Simulation summary

Task: estimate the r²SCAN, from the optical spectrum result for NaWO$_3$ [Pm-3m].
Answer: plasma frequency of the Drude term 5.40 eV

Q: What does DFT-r2SCAN give for MgRh$_2$Si [Fm-3m]?
A: The electrical resistivity of a square nanowire 8 nm wide at 300 K (r2SCAN) is 40.2 μΩ·cm.

Q: What does DFT-r2SCAN give for SrRh6SiSb3 [P-6m2]?
A: The ΔH$_f$ is -0.69 eV/atom.

Q: What does DFT-r2SCAN give for K$_2$AgNbO$_4$ [Pmm2]?
A: The calculated density is 4.41 g cm⁻³ and the cohesive energy (E$_{coh}$) is 4.86 eV/atom.

Q: What does r²SCAN+D4 give for Bi$_2$ZnO$_3$Cl$_2$ [Pnma]?
A: The calculated bandgap is 4.27 eV.

Q: What does DFT-r2SCAN give for Ba$_2$BiNbO$_6$ [R-3]?
A: The calculated bandgap is 2.43 eV.
As measured, Ba2BiNbO6 (double perovskite, R-3) has a band gap of 2.8 eV (film, 300 K, UV-vis-NIR absorption).

Task: estimate the DFT-r2SCAN result for Ca2Pd3Cd [R-3m].
Answer: total magnetic moment per atom 0.00 μB/atom

Q: What does DFT-r2SCAN give for B33 HfPt [Cmcm]?
A: The calculated density is 16.63 g cm⁻³, the energy relative to the most stable decomposition products is -158 meV/atom, the cohesive energy (E$_{coh}$) is 7.24 eV/atom and the electronic density of states at the Fermi level N(E$_F$) is 0.40 per eV per atom.

Task: estimate the r²SCAN+U result for Cs$_2$LiCoF$_6$ [P-3m1].
Answer: total magnetic moment per atom 0.00 μB/atom

Task: estimate the DFT-r2SCAN result for PrMgAu$_2$ [P6$_3$/mmc].
Answer: volume per atom 22.6 A^3/atom

Task: estimate the r²SCAN+rVV10 result for Na$_2$Li$_2$TiS$_4$ [I-42m].
Answer: calculated density 1.82 g cm⁻³, energy relative to the most stable decomposition products 44 meV/atom and cohesive energy (E$_{coh}$) 4.00 eV/atom

Task: estimate the DFT-r2SCAN result for CaI$_3$(SCN) [Pmn2$_1$].
Answer: ion-clamped dielectric constant 6.52

Task: estimate the DFT-r2SCAN result for ZnP$_2$ [Pna2$_1$].
Answer: calculated density 3.59 g cm⁻³, energy relative to the most stable decomposition products -120 meV/atom and cohesive energy (E$_{coh}$) 3.08 eV/atom
Experiment gives ZnP2 (β, monoclinic, P21/c) a density of 3.55 g/cm³.

Task: estimate the optB86b-vdW result for TaTe [P6$_3$/m].
Answer: total magnetic moment per atom 0.00 μB/atom

Task: estimate the r²SCAN+rVV10 result for Pb2SeBr2 [P-3m1] (remark: without LO-TO splitting).
Answer: highest Γ-point phonon frequency 143 cm⁻¹

Task: estimate the r²SCAN+rVV10 result for Be(N$_3$)Br [P2/c].
Answer: wavenumber of the softest optical phonon 38 cm⁻¹, maximum zone-center phonon frequency with LO-TO splitting 2436 cm⁻¹, total hyperbolic bandwidth 418 cm⁻¹ and wavenumber of the lowest infrared-active vibration 189 cm⁻¹

Q: What does DFT-r2SCAN give for NaLiZn2Sb2 [I-42d]?
A: The electron DOS mass is 0.65 m0, the electron effective mass in the lightest direction is 0.14 m0, the maximum directional electron effective mass is 0.14 m0, the vertical energy gap from the conduction band edge to the next band up is 0.00 eV, the DOS effective mass m$_d$* for holes is 0.95 m0 and the effective hole mass m$_h$* along the direction of smallest mass is 0.27 m0.

Task: estimate the DFT-r2SCAN result for LiBF$_4$ [P2$_1$].
Answer: calculated density 2.50 g cm⁻³
When LiBF4 (orthorhombic) is measured, the density is 1.967 g/cm³.

Task: estimate the r²SCAN+rVV10 result for RbSn$_2$F$_5$ [Fmm2].
Answer: calculated density 4.93 g cm⁻³, energy relative to the most stable decomposition products 7 meV/atom and cohesive energy (E$_{coh}$) 4.15 eV/atom

Task: estimate the DFT-r2SCAN result for cotunnite (PbCl2) [Pnma].
Answer: electronic contribution to the dielectric constant from r2SCAN 4.72
Measurements on it find an electronic permittivity of 4.5 (square of refractive index).

Q: What does DFT-r2SCAN give for KBH4 [P63mc]?
A: The ε$_s$ is 3.7.

Q: What does r²SCAN, from the Fermi surface give for Ta2Re [P-3m1]?
A: The average plasma frequency ω$_p$ is 6.52 eV.

Q: What does Boltzmann equation in PET-MAD, on a structure that the potential relaxed and DFT didn't give for PbHg$_2$Se$_2$Br$_2$ [I2$_1$2$_1$2$_1$] (temperature: 300)?
A: The directionally averaged lattice contribution to the thermal conductivity at 300 K (MLFF + BTE) is 0.30 W/m-K, the lattice thermal conductivity along the most conductive direction at 300 K from the Boltzmann transport equation with a machine-learned potential is 0.39 W/m-K, the lowest principal lattice thermal conductivity (LTC) at 300 K from a phonon BTE calculation with a machine learning potential (MLP) is 0.25 W/m-K, the ratio of largest to smallest principal lattice thermal conductivity at 300 K from the phonon Boltzmann equation with a machine-learnt potential is 1.57, the mean lattice contribution to the thermal conductivity at 300 K with all elements monoisotopic (Boltzmann equation, machine-learnt potential) is 0.31 W/m-K and the average phonon linewidth as a percentage of frequency at 300 K from a BTE calculation with a machine learning potential (MLP) is 5.7 %.

Q: What does r²SCAN+rVV10 give for ordered AuBr$_{0.5}$Cl$_{0.5}$ [Pmma] (gap: HSE06, wavelength: 589, thickness: 500)?
A: The calculated Kane parameter E$_p$ for the transition across the lowest direct bandgap is 0.03 eV.

Q: What does r²SCAN+rVV10 give for vacancy-ordered double perovskite cesium hexaiodotitanate?
A: The total magnetic moment per atom is 0.00 μB/atom.

Q: What does Boltzmann equation in PET-MAD, on a structure that the potential relaxed and DFT didn't give for Na$_2$SrCdAs$_2$ [Pmc2$_1$] (temperature: 300)?
A: The directionally averaged lattice contribution to the thermal conductivity at 300 K (MLFF + BTE) is 0.89 W/m-K, the lattice thermal conductivity along the most conductive direction at 300 K from the Boltzmann transport equation with a machine-learned potential is 1.13 W/m-K, the lowest principal lattice thermal conductivity (LTC) at 300 K from a phonon BTE calculation with a machine learning potential (MLP) is 0.63 W/m-K, the ratio of largest to smallest principal lattice thermal conductivity at 300 K from the phonon Boltzmann equation with a machine-learnt potential is 1.80, the mean lattice contribution to the thermal conductivity at 300 K with all elements monoisotopic (Boltzmann equation, machine-learnt potential) is 0.89 W/m-K and the average phonon linewidth as a percentage of frequency at 300 K from a BTE calculation with a machine learning potential (MLP) is 3.5 %.

Task: estimate the DFT-r2SCAN result for RhAgH$_2$ [R-3m].
Answer: calculated density 9.51 g cm⁻³, cohesive energy (E$_{coh}$) 3.25 eV/atom and electronic density of states at the Fermi level N(E$_F$) 0.24 per eV per atom

Q: What does r²SCAN+rVV10 give for Cs$_2$GeCl$_4$ [Cmcm]?
A: The ΔH$_f$ is -1.80 eV/atom.

Q: What does the Wannier-Mott model (on r²SCAN's masses and permittivity) give for Ba$_2$PI [R-3m]?
A: The Wannier-Mott exciton radius is 7.3 Å and the E$_b$ (Wannier-Mott) is 0.191 eV.

Task: estimate the DFT-r2SCAN result for LiLuMgN$_2$ [P3m1].
Answer: calculated bandgap 1.52 eV

Task: estimate the r²SCAN+rVV10 result for BiGaCl$_6$ [P1].
Answer: total magnetic moment per atom 0.00 μB/atom

Task: estimate the a learned potential, harmonic, on a structure that the potential relaxed and DFT didn't result for Ta$_2$Sn [Pnma] (element: Sn).
Answer: minimum optical mode frequency at Γ from a machine-learning force field (MLFF, imaginary modes negative) 75 cm⁻¹, highest zone-centre mode wavenumber from an ML force field neglecting LO/TO splitting 206 cm⁻¹, lowest vibrational wavenumber among modes that double the unit cell (machine-learned force field, negative when imaginary) 40 cm⁻¹, most negative phonon frequency (MLIP, 0 if no imaginary modes) 0 cm⁻¹, highest phonon wavenumber calculated with a machine-learning force field 211 cm⁻¹ and first moment of the normalised phonon DOS from a machine-learned potential 140 cm⁻¹